First-principles data

Calculations on the (100) facet of FeNi3 (I4/mmm) (film thickness 7.1 Å) with GGA-PBEsol yield a calculated band gap of 0.00 eV.

When bulk N4Si3 (amorphous) is measured, the band gap is 5.0 eV (approximate value). Calculations on the (0001) facet of beta-N4Si3 (film thickness 4.4 Å) with HSE06@PBE yield a calculated band gap of 2.68 eV.

In the lab, bulk B6Sr (cubic hexaboride (CaB6 type), Pm-3m) shows a band gap of 1.0 eV (20 K, ARPES). Calculations on the (110) facet of B6Sr (Pm-3m) (film thickness 14.8 Å) with HSE yield a calculated band gap of 0.00 eV.

Calculations on Ag2AsNbO6 (R32) with GGA-PBEsol yield a calculated band gap of 0.00 eV.

With HSE06+D3(BJ), we obtain for a (110)-cut slab of BiGa (ca. 11 Å thick, outermost bismuth exchanged for antimony) a calculated band gap of 0.42 eV.

Calculations on the (11-20) facet of AlCoO3 (R-3) (film thickness 4.8 Å) with PBE+U yield a calculated band gap of 0.40 eV.

Calculations on a 2D sheet of Ga3SeTe2 with HSE yield a calculated band gap of 2.33 eV.

With GGA-PBE, we obtain for the (11-20) facet of Al2As3B (P3m1) (film thickness 5.8 Å) a calculated band gap of 0.20 eV.